Compound, Symmetry, System, Functional, Result, measured
IrAl₃, "Pm-3m, No. 221", -, DFT-PBE, average DOS within approximately ±0.4 eV of the Fermi level 0.284 states/eV per atom, -
VGe₃, "Pm-3n, No. 223", -, DFT-PBE, average DOS within approximately ±0.4 eV of the Fermi level 0.635 states/eV per atom; spin polarisation in the vicinity of the Fermi level -10.18 %; maximum site-projected spin moment 1.456 Bohr magnetons, -
ordered Sn₀.₃₇₅Ge₀.₆₂₅, "P-43m, No. 215", -, DFT-PBE, average DOS within approximately ±0.4 eV of the Fermi level 0.088 states/eV per atom, -
NbVC₂, "R-3m, No. 166", "neutral N interstitial defect (Nᵢ), simulation box of 28 atoms", DFT-PBEsol, average DOS within approximately ±0.4 eV of the Fermi level 0.433 states/eV per atom, -
HfZr₂N₃, "P-3m1, No. 164", "Nb on the Zr site (Nb_Zr) (site 1 of 2), doped with 25% niobium", DFT (LDA), average DOS within approximately ±0.4 eV of the Fermi level 0.297 states/eV per atom, -
HfZr₃C₃N, "R3m, No. 160", -, DFT-PBEsol, average DOS within approximately ±0.4 eV of the Fermi level 0.168 states/eV per atom, -
ordered TiSi₀.₇₅Ge₀.₂₅, "Fmmm, No. 69", "neutral Ge vacancy (V_Ge), simulation box of 32 atoms", DFT-PBE, average DOS within approximately ±0.4 eV of the Fermi level 0.727 states/eV per atom, -
SrZrAs₂, "R-3m, No. 166", "neutral Sr vacancy (V_Sr), simulation box of 28 atoms", DFT (LDA), average DOS within approximately ±0.4 eV of the Fermi level 0.282 states/eV per atom, -
Hf3ZrNb2N6, P3m1, "P substituting for N (site 2 of 6), 1 in 18", DFT-PBE, average DOS within approximately ±0.4 eV of the Fermi level 0.367 states/eV per atom, -
MoZrS₄, "P-6m2, No. 187", -, r²SCAN+rVV10, average DOS within approximately ±0.4 eV of the Fermi level 0.158 states/eV per atom, -
bcc V, -, -, DFT-r2SCAN, average DOS within approximately ±0.4 eV of the Fermi level 1.557 states/eV per atom; free-carrier plasma energy averaged over all directions 8.179 eV; orientationally averaged ρλ figure of merit 3.547 10⁻¹⁶ Ω m², plasma energy = 5.16 eV (Drude fit by eye to infrared optical constants)
TiTaSi4, C2/m, -, WC, average DOS within approximately ±0.4 eV of the Fermi level 0.417 states/eV per atom, -